{"formula": "PtTe2", "sg": "#14", "xc": "HSE06 hybrid DFT", "theoretical electronic band gap [eV]": 0.00, "measured": "PtTe2 (layered 1T, P-3m1): band gap = 0.5 eV (monolayer, scanning tunneling spectroscopy)"}